First-principles data

Q: What does PET-OMat-S (machine-learned potential) give for VFe5Co4 (No. 123)?
A: The B0 is 174 GPa.

Task: estimate the DFT-LDA result for GaAlSb2 (P3m1).
Answer: theoretical smallest direct gap 0.168 eV

Q: What does DFT (PBE) give for γ-TiAl (P4/mmm)?
A: The frequency of the lowest Γ-point optical mode (negative values denote imaginary frequencies) is 262.3 cm-1.

Task: estimate the bond-order (force field) result for gallium arsenide (GaAs) (+0.8% uniaxial deformation along [110]) (remark: without LO-TO splitting).
Answer: ω_max(Γ) 304 cm-1
In the lab, unstrained GaAs (F-43m) shows a highest zone-centre phonon of 268.2 cm⁻¹ (far-infrared ellipsometry).

Q: What does optB88-vdW give for LaPt5 (No. 191) (+0.8% uniaxial deformation along [1-100])?
A: The strain energy is 0.701 meV atom⁻¹ and the applied uniaxial stress (σ > 0 for tension) is 1.401 GPa.

Task: estimate the rigid-ion Morse (force field) result for Ba2ZrSnO6 (No. 123) (-2% uniaxial deformation along [110]).
Answer: volume per atom 14.3 A^3/atom

Task: estimate the DFT (PBEsol) result for BaHfO2S (No. 123).
Answer: ρ 7.061 g/cc, mean nearest-neighbour distance 2.364 Å, lattice parameter along the a axis 4.216 Å, lattice constant c 5.025 Å and ⟨dNN⟩ (Hf site, 4-fold coordination) 2.108 Å

Q: What does DFT (PBEsol) give for Sn2Ge3Se5 (No. 12) ((001)-plane biaxial strain: -2%)?
A: The theoretical band-gap energy is 0.00 eV.
In the lab, Sn0.40Ge0.60Se (Pnma) shows a band gap of 1.05 eV (nanostructure, diffuse reflectance).

Task: estimate the DFT (PBEsol) result for Sc2AlBi3 (No. 187).
Answer: electronic DOS in a window of about ±0.2 eV centered on the Fermi energy 0.403 states/eV per atom

Task: estimate the DFT (PBE) result for Co3ZnF8 (No. 10) (-1.5% uniaxial deformation along [010]).
Answer: theoretical band-gap energy 0.52 eV

Task: estimate the r2SCAN meta-GGA result for a nanosheet of ZrSnP2Cl2 (lattice parameters set to ZrTiP2Cl2 values).
Answer: mean nearest-neighbour distance 2.406 Å, thickness between the outermost atoms 3.946 Å and ⟨dNN⟩ (Sn site, 6-fold coordination) 3.186 Å

Q: What does WC give for FeCoPd (No. 44)?
A: The total magnetic moment per atom is 1.59 μ_B/atom.